{"formula": "TiSe2", "sg": "P63mc", "case": "-1% biaxial strain in the (0001) plane", "xc": "r2SCAN+D3(BJ)", "lattice parameter a [Å]": 3.501, "c [Å]": 12.36, "calculated density [g/cm³]": 5.210, "mean distance to the closest neighbouring atom [Å]": 2.538, "shortest Se–neighbor distance in the first coordination shell [Å]": 2.537, "longest Se–X distance (X = first-shell neighbor) [Å]": 2.542, "observed": "unstrained TiSe2 (hexagonal, P-3m1): density 5.26 g/cm³"}
{"formula": "Al5Ga2P6As", "sg": "R3m", "case": "at 1 GPa", "xc": "HSE06", "lattice parameter a [Å]": 3.872, "c [Å]": 66.39, "calculated density [g/cm³]": 3.093, "mean distance to the closest neighbouring atom [Å]": 2.363, "shortest As–neighbor distance in the first coordination shell [Å]": 2.400, "longest As–X distance (X = first-shell neighbor) [Å]": 2.442}
{"formula": "C26H18N4Ni", "sg": "Cmc21", "case": "at 1.5 gigapascals", "xc": "r2SCAN+rVV10", "lattice parameter a [Å]": 20.09, "b lattice parameter [Å]": 12.52, "c [Å]": 6.516, "calculated density [g/cm³]": 1.804, "mean distance to the closest neighbouring atom [Å]": 1.169, "shortest C–neighbor distance in the first coordination shell [Å]": 1.080, "observed": "C26H18N4Ni (Cmc21): a = 20.428, b = 12.905, c = 6.973 Å (150 K, diffraction, on the paper's own axes)"}
{"formula": "Zr4FeNiAs2", "sg": "Pm", "xc": "r2SCAN", "lattice parameter a [Å]": 5.353, "b lattice parameter [Å]": 3.706, "c [Å]": 7.571, "calculated density [g/cm³]": 7.385, "mean distance to the closest neighbouring atom [Å]": 2.541, "lattice angle β of the conventional cell [degrees]": 109.6}
{"formula": "TlPbBr3", "sg": "Pnma", "xc": "r2SCAN", "lattice parameter a [Å]": 8.442, "b lattice parameter [Å]": 4.610, "c [Å]": 17.40, "calculated density [g/cm³]": 6.390, "mean distance to the closest neighbouring atom [Å]": 3.098}
{"formula": "CsGeO6Cl", "sg": "P312", "case": "+1.6% uniaxial strain along [11-20]", "xc": "HSE06", "lattice parameter a [Å]": 4.716, "c [Å]": 6.794, "calculated density [g/cm³]": 4.230, "mean distance to the closest neighbouring atom [Å]": 1.838, "shortest Cs–neighbor distance in the first coordination shell [Å]": 3.015, "longest Cs–X distance (X = first-shell neighbor) [Å]": 3.027}
{"formula": "Ge1 Hf1 O3", "sg": "Pm-3m", "case": "at 9 gigapascals", "xc": "HSE06", "lattice parameter a [Å]": 4.015, "calculated density [g/cm³]": 7.676, "mean distance to the closest neighbouring atom [Å]": 2.174, "shortest Ge–neighbor distance in the first coordination shell [Å]": 2.839, "longest Ge–X distance (X = first-shell neighbor) [Å]": 2.839, "volumetric strain [%]": -4.415}
{"formula": "H6 K1 Mn1 Na1", "sg": "I-4m2", "xc": "PBEsol", "lattice parameter a [Å]": 5.433, "c [Å]": 7.682, "calculated density [g/cm³]": 1.802, "mean distance to the closest neighbouring atom [Å]": 1.884}
{"formula": "NaAs3O4I2", "sg": "Amm2", "case": "at 2 GPa", "xc": "HSE06", "lattice parameter a [Å]": 5.141, "b lattice parameter [Å]": 5.177, "c [Å]": 12.74, "calculated density [g/cm³]": 5.538, "mean distance to the closest neighbouring atom [Å]": 2.247, "shortest O–neighbor distance in the first coordination shell [Å]": 1.930}
{"formula": "Ba3 Ge4", "sg": "Cmmm", "case": "(001) biaxial strain, ε = -0.5%", "xc": "r2SCAN", "lattice parameter a [Å]": 11.75, "b lattice parameter [Å]": 12.22, "c [Å]": 12.22, "calculated density [g/cm³]": 5.316, "mean distance to the closest neighbouring atom [Å]": 2.917, "shortest Ba–neighbor distance in the first coordination shell [Å]": 3.279, "observed": "Ba3 Ge4 (Cmmm): a = 11.799, b = 12.21, c = 12.097 Å (diffraction, on the paper's own axes)"}
{"formula": "Al3 Mn2 Pt1", "sg": "Pmmm", "case": "↑↓↑↓ spin order", "xc": "PBEsol", "lattice parameter a [Å]": 3.232, "b lattice parameter [Å]": 2.834, "c [Å]": 8.513, "calculated density [g/cm³]": 8.217, "mean distance to the closest neighbouring atom [Å]": 2.559}
{"formula": "Br3 I1 K2 Mg1", "sg": "Immm", "case": "at 1.5 gigapascals", "xc": "r2SCAN", "lattice parameter a [Å]": 5.187, "b lattice parameter [Å]": 5.586, "c [Å]": 16.16, "calculated density [g/cm³]": 3.328, "mean distance to the closest neighbouring atom [Å]": 2.785, "average distance from the K site to its 9 nearest neighbors [Å]": 3.626}
{"formula": "thallium(I) orthovanadate", "sg": "Imm2", "xc": "PBEsol", "lattice parameter a [Å]": 5.852, "b lattice parameter [Å]": 8.158, "c [Å]": 6.390, "calculated density [g/cm³]": 7.926, "mean distance to the closest neighbouring atom [Å]": 2.007}
{"formula": "Au2 Ca5", "sg": "C2/c", "xc": "r2SCAN", "lattice parameter a [Å]": 16.84, "b lattice parameter [Å]": 6.913, "c [Å]": 7.721, "calculated density [g/cm³]": 4.431, "mean distance to the closest neighbouring atom [Å]": 3.011, "lattice angle β of the conventional cell [degrees]": 97.66, "observed": "a = 16.857, b = 6.809, c = 7.746 Å (diffraction, on the paper's own axes)"}
{"formula": "Ba3 O9 Sc4", "sg": "R-3", "case": "(0001) biaxial strain, ε = -1%", "xc": "PBEsol", "lattice parameter a [Å]": 5.699, "c [Å]": 23.81, "calculated density [g/cm³]": 5.473, "lattice strain Δd/d_0 of the (0001) planes [%]": 0.491}
{"formula": "AlB4Sb3As2", "sg": "R3m", "case": "+1.5% uniaxial strain along [11-20]", "xc": "PBEsol", "lattice parameter a [Å]": 3.601, "c [Å]": 47.38, "calculated density [g/cm³]": 5.435, "mean distance to the closest neighbouring atom [Å]": 2.207, "shortest As–neighbor distance in the first coordination shell [Å]": 2.063, "longest As–X distance (X = first-shell neighbor) [Å]": 2.191}
{"formula": "Ba4 I2 Pt1 S1", "sg": "P2/m", "xc": "r2SCAN", "lattice parameter a [Å]": 8.086, "b lattice parameter [Å]": 4.616, "c [Å]": 8.763, "calculated density [g/cm³]": 5.438, "lattice angle β of the conventional cell [degrees]": 105.8}
{"formula": "Fe2 Ni2 Pd1 Pt2", "sg": "C2/m", "case": "under uniaxial strain of -0.5% in the [001] direction", "xc": "PBEsol", "lattice parameter a [Å]": 8.196, "b lattice parameter [Å]": 3.744, "c [Å]": 5.881, "calculated density [g/cm³]": 13.51, "mean distance to the closest neighbouring atom [Å]": 2.554, "shortest Pd–neighbor distance in the first coordination shell [Å]": 2.601}
{"formula": "GaIn5As3Sb3", "sg": "Pmm2", "case": "+3.6% uniaxial strain along [100]", "xc": "r2SCAN", "lattice parameter a [Å]": 4.584, "b lattice parameter [Å]": 13.31, "c [Å]": 6.138, "calculated density [g/cm³]": 5.472, "mean distance to the closest neighbouring atom [Å]": 2.657, "shortest Sb–neighbor distance in the first coordination shell [Å]": 2.649}
{"formula": "Pd8Mn", "sg": "I4/mmm", "case": "no spin", "xc": "PBEsol", "lattice parameter a [Å]": 8.164, "c [Å]": 3.813, "calculated density [g/cm³]": 11.84, "mean distance to the closest neighbouring atom [Å]": 2.663}
{"formula": "Ge2 Ni1 Pt1", "sg": "Pm", "xc": "r2SCAN", "lattice parameter a [Å]": 6.011, "b lattice parameter [Å]": 3.582, "c [Å]": 11.09, "calculated density [g/cm³]": 11.10, "mean distance to the closest neighbouring atom [Å]": 2.406, "lattice angle β of the conventional cell [degrees]": 90.03}
{"formula": "Al6 As3 Ga1 P4", "sg": "R3m", "xc": "r2SCAN", "lattice parameter a [Å]": 3.929, "c [Å]": 67.39, "calculated density [g/cm³]": 3.209, "mean distance to the closest neighbouring atom [Å]": 2.389}
{"formula": "Co7 Li4 O16", "sg": "P21", "xc": "r2SCAN", "lattice parameter a [Å]": 7.960, "b lattice parameter [Å]": 8.038, "c [Å]": 8.024, "calculated density [g/cm³]": 4.504, "mean distance to the closest neighbouring atom [Å]": 1.828, "lattice angle β of the conventional cell [degrees]": 90.35}
{"formula": "3R-molybdenum diselenide", "sg": "R3m", "xc": "r2SCAN+D3(BJ)", "lattice parameter a [Å]": 3.304, "c [Å]": 19.48, "calculated density [g/cm³]": 6.869, "mean distance to the closest neighbouring atom [Å]": 2.525, "observed": "a = 3.292, c = 19.392 Å (3-layer polytype, powder); MoSe2 (2H, P63/mmc): density 6.9 g/cm³"}
{"formula": "C4H10N2O4", "sg": "P212121", "case": "at 4 GPa", "xc": "r2SCAN+D3(BJ)", "lattice parameter a [Å]": 5.353, "b lattice parameter [Å]": 9.507, "c [Å]": 10.90, "calculated density [g/cm³]": 1.797, "mean distance to the closest neighbouring atom [Å]": 1.090, "shortest C–neighbor distance in the first coordination shell [Å]": 1.087, "observed": "C4H10N2O4 (P212121): a = 5.593, b = 9.827, c = 11.808 Å (diffraction, on the paper's own axes)"}
{"formula": "CdS", "sg": "R3m", "case": "at 1.5 GPa", "xc": "HSE06", "lattice parameter a [Å]": 4.134, "c [Å]": 30.28, "calculated density [g/cm³]": 4.819, "mean distance to the closest neighbouring atom [Å]": 2.528, "shortest S–neighbor distance in the first coordination shell [Å]": 2.527, "longest S–X distance (X = first-shell neighbor) [Å]": 2.532, "observed": "CdS (hexagonal, P63mc) at ambient pressure: density 4.82 g/cm³ (298 K)"}
{"formula": "Si3Ge5", "sg": "R3m", "xc": "HSE06", "lattice parameter a [Å]": 3.947, "c [Å]": 38.64, "calculated density [g/cm³]": 4.275, "mean distance to the closest neighbouring atom [Å]": 2.401, "shortest Ge–neighbor distance in the first coordination shell [Å]": 2.404, "longest Ge–X distance (X = first-shell neighbor) [Å]": 2.459}
{"formula": "In5 Pd1 Y3", "sg": "P-62m", "case": "under uniaxial strain of -0.75% in the [1-100] direction", "xc": "r2SCAN", "lattice parameter a [Å]": 7.413, "c [Å]": 4.504, "calculated density [g/cm³]": 7.301, "mean distance to the closest neighbouring atom [Å]": 2.915, "shortest Y–neighbor distance in the first coordination shell [Å]": 2.994, "longest Y–X distance (X = first-shell neighbor) [Å]": 3.498}
{"formula": "Ge1 Ni2 Pt2 Si3", "sg": "Pm", "xc": "r2SCAN", "lattice parameter a [Å]": 5.413, "b lattice parameter [Å]": 3.475, "c [Å]": 5.868, "calculated density [g/cm³]": 9.995, "mean distance to the closest neighbouring atom [Å]": 2.346, "lattice angle β of the conventional cell [degrees]": 90.19}
{"formula": "Al1 La1 O6 P2", "sg": "R-3m", "case": "at 5 gigapascals", "xc": "HSE06", "lattice parameter a [Å]": 5.031, "c [Å]": 15.20, "calculated density [g/cm³]": 4.842, "mean distance to the closest neighbouring atom [Å]": 1.737, "shortest Al–neighbor distance in the first coordination shell [Å]": 1.890, "longest Al–X distance (X = first-shell neighbor) [Å]": 1.890}
{"formula": "Hg2 S6 Sn1 Zn3", "sg": "P1", "case": "under uniaxial strain of -2.4% in the [100] direction", "xc": "HSE06", "lattice parameter a [Å]": 6.565, "b lattice parameter [Å]": 7.052, "c [Å]": 7.059, "calculated density [g/cm³]": 5.317, "mean distance to the closest neighbouring atom [Å]": 2.409, "shortest Sn–neighbor distance in the first coordination shell [Å]": 2.731}
{"formula": "Ag2 Ba1 Ge1 S3 Se1", "sg": "P21", "case": "(100) biaxial strain, ε = -1%", "xc": "HSE06", "lattice parameter a [Å]": 7.250, "b lattice parameter [Å]": 6.739, "c [Å]": 8.100, "calculated density [g/cm³]": 5.042, "mean distance to the closest neighbouring atom [Å]": 2.423, "shortest Se–neighbor distance in the first coordination shell [Å]": 2.352}